## InBiPBr, sheet, +4% biaxial strain in its plane
DFT (LDA) results
remark: without LO-TO splitting
top optical phonon: 248 cm-1

## PtSSe, free-standing 2D crystal
DFT (PBEsol) results
remark: without LO-TO splitting
top optical phonon: 320 cm-1

## CuZn₆O₇ in R3m
MACE-MPA-0 (machine-learned potential) results
remark: without LO-TO splitting
top optical phonon: 520 cm-1

## zincite (ZnO), [11̄00] axis strained uniaxially by +1.6%
DFT (PBE) results
remark: without LO-TO splitting
top optical phonon: 504 cm-1
experiment: unstrained ZnO (P63mc): highest zone-centre phonon 551.7 cm⁻¹ (single crystal, 10 K, inelastic neutron scattering)

## TaNb₃N₄ in Pmm2
PET-OMAD-S (machine-learned potential) results
remark: without LO-TO splitting
top optical phonon: 661 cm-1

## ZnTiIr₂ in Fm3̄m, under biaxial strain of -2.4% in the (111) plane, other dimensions fixed
DFT (PBE) results
remark: without LO-TO splitting
top optical phonon: 269 cm-1

## Ge₇Si in P3m1
GFN1-xTB (tight binding) results
remark: without LO-TO splitting
top optical phonon: 316 cm-1

## Mg₃Fe₃As₄ in P4̄3m
DFT (PBEsol) results
remark: not the ground state; without LO-TO splitting
top optical phonon: 306 cm-1

## Cd2SSe in P-6m2
DFT (PBEsol) results
remark: without LO-TO splitting
top optical phonon: 212 cm-1

## ZnHgSeTe in R3m, in the CdHgSeTe lattice
DFT (PBE) results
remark: without LO-TO splitting
top optical phonon: 138 cm-1

## HgBe₂STe₂ in P3m1
DFT (PBE) results
remark: without LO-TO splitting
top optical phonon: 571 cm-1

## B2 RhAl in Pm3̄m
DFT (PBE) results
remark: without LO-TO splitting
top optical phonon: 275 cm-1

## Pt₂NCl in P4̄m2
optB88-vdW results
remark: without LO-TO splitting
top optical phonon: 686 cm-1

## Sc₂BN₃ in P3̄m1
PET-OMat-S (machine-learned potential) results
remark: without LO-TO splitting
top optical phonon: 731 cm-1

## Ti₃NbNi₂Al₆ in P2/m
PET-OMat-S (machine-learned potential) results
remark: without LO-TO splitting
top optical phonon: 369 cm-1

## L12 Au₃Cu, [001] axis strained uniaxially by -1%
DFT (PBEsol) results
remark: without LO-TO splitting
top optical phonon: 169 cm-1